Compound & Space group & Case & Functional & Remark & Result & experiment \\
\hline
CdZnS2 & P-3m1 & - & rev-vdW-DF2 & - & lowest zone-center optical phonon frequency (negative if imaginary) -54.13 cm⁻¹ & - \\
V5B2Si & I4/mcm & +2% biaxial strain in the (001) plane & AM05 & - & DOS near EF (about ±0.4 eV) 0.496 states/eV per atom; E_strain 14.24 meV/atom; average in-plane normal stress (+ tensile, − compressive) 10.19 GPa & - \\
Al3GaAs4 & P-43m & biaxially strained by +3% in the (111) plane & DFT (PBEsol) & doubtful: it includes the strain energy of another functional's geometry & E_strain 26.81 meV/atom & - \\
zinc oxide & - & - & DFT (LDA) & - & elastic tensor component C33 239.1 GPa; elastic tensor component C44 37.26 GPa & C33 210.9 GPa (single crystal), C44 44 GPa (wurtzite, 298 K) \\
GaAlB2N4 & Amm2 & - & DFT (PBEsol) & - & conduction-band effective mass 0.50 m₀ & - \\
KLaHfSnO6 & P4mm & biaxially strained by +3.6% in the (001) plane & vdW-DF-C09 & - & calculated energy band gap 2.43 eV & - \\
HfZrS3Se & P3m1 & - & PBE+D3(BJ) & - & cell parameter a 3.642 angstrom; lattice parameter c 11.65 angstrom; calculated density 5.520 g/cm^3; mean NN distance 2.567 angstrom; shortest S–X distance (X in the first shell) 2.542 angstrom; largest S–ligand distance in the first coordination shell 2.546 angstrom & - \\
Ti2Cl3I3 & Amm2 & - & optB88-vdW & - & maximum local spin moment 0.001 μB & - \\
TiTa2NbN4 & P2/m & under 6 GPa & rSCAN & - & DOS near EF (about ±0.2 eV) 0.416 states/eV per atom & - \\
NaAgCl2 & P4/mmm & biaxially strained by +1.6% in the (110) plane & DFT (PBEsol) & - & calculated energy band gap 1.13 eV & - \\
PbTl2GeTe2 & - & 2D form, uniaxially strained by +1.2% along a shortest lattice vector & DFT (PBE) & doubtful & vacuum work function 5.17 eV & - \\
LaBiAl2O6 & P4_2/mcm & biaxially strained by -1% in the (001) plane & r²SCAN+D3(BJ) & - & hole effective mass (harmonic mean over directions) 0.736 m₀; E_strain 2.741 meV/atom; average in-plane normal stress (+ tensile, − compressive) -3.855 GPa & - \\
Ni2In-type dicobalt germanide & - & - & DFT (PBE) & - & volume per atom 11.6 Å³/atom & - \\
WMoO6 & - & 2D form & SCAN & - & calculated direct band gap 2.567 eV & - \\
Re4S3Te5 & P3m1 & - & DFT (LDA) & - & heat of formation -0.04 eV/atom & - \\
MnSn2 & I4/mcm & - & revPBE & - & DOS near EF (about ±0.2 eV) 0.556 states/eV per atom; degree of spin polarisation around EF -18.61 %; maximum local spin moment 2.442 μB & ordered moment 2.33 μB (for Mn, neutron diffraction) \\
Mo6PbSe4S4 & P-1 & - & WC & doubtful: the average over energy may be far from the value at the Fermi level itself, and can even change the other way & DOS near EF (about ±0.4 eV) 0.461 states/eV per atom & - \\
Be2LaN2Cl & P-6m2 & - & DFT (PBE) & doubtful & hole effective mass (harmonic mean over directions) 2.117 m₀ & - \\
Y2Sc3InN6 & Cm & biaxially strained by -3.6% in the (001) plane & DFT (PBE) & - & largest Sc–ligand distance in the first coordination shell 2.295 angstrom; out-of-plane strain normal to (001) 2.155 % & - \\
RbLiTaNbO6 & R3m & - & PW91 & doubtful: it includes the strain energy of another functional's geometry & heat of formation -2.64 eV/atom & - \\
Na2AgF4 & Cmmm & - & DFT (PBEsol) & doubtful: the average over energy may be far from the value at the Fermi level itself, and can even change the other way & DOS near EF (about ±0.2 eV) 0.760 states/eV per atom & - \\
ScInAlN3 & P-3m1 & - & DFT (PBE) & - & static dielectric constant 37.2 & - \\
copper cobaltite & Fd-3m & - & DFT (PBE) & - & heat of formation -0.98 eV/atom & - \\
beta-silicon tetrabromide & - & uniaxial strain ∥ [001]: -1.5% & DFT (LDA) & - & volume per atom 29.8 Å³/atom & unstrained SiBr4 (P21/c): volume 33.91 Å³/atom (147 K, diffraction) \\
In2SeS & P-6m2 & - & PET-OMat-S+D3(BJ) (machine-learned potential) & - & elastic tensor component C44 10.61 GPa; Poisson's ratio (Hill) 0.279 & - \\
orthorhombic silicon diselenide & - & biaxially strained by +0.5% in the (100) plane & rev-vdW-DF2 & - & volume per atom 27.8 Å³/atom & unstrained SiSe2 (Ibam): volume 28.28 Å³/atom (diffraction) \\
Ni2SeS & P-6m2 & - & DFT (r2SCAN) & without LO-TO splitting & highest phonon wavenumber at q = 0 (without LO–TO splitting) 243 cm⁻¹ & - \\
Sn4SSeTe2 & - & 2D form & rev-vdW-DF2 & - & conduction-band effective mass 0.19 m₀ & - \\
Au3PS4 & Pmn2_1 & at the lattice parameters of Ag3PS4 & DFT (PBEsol) & - & mean NN distance 2.217 angstrom; ⟨d⟩ from the Au site to its 4 NNs 2.568 angstrom & - \\
B2NP & P-6m2 & - & rVV10 & - & calculated density 2.172 g/cm^3; mean NN distance 1.692 angstrom; cell parameter a 2.931 angstrom; lattice parameter c 6.845 angstrom; ⟨d⟩ from the B site to its 3 NNs 1.692 angstrom & - \\
Cu4WO4 & I4/mmm & - & MACE-MPA-0 (machine-learned potential) & - & lowest zone-center optical phonon frequency (negative if imaginary) 86.06 cm⁻¹ & - \\
LaMn2SbBi & P3m1 & - & DFT (LDA) & - & net spin moment 0.03 μ_B/atom & - \\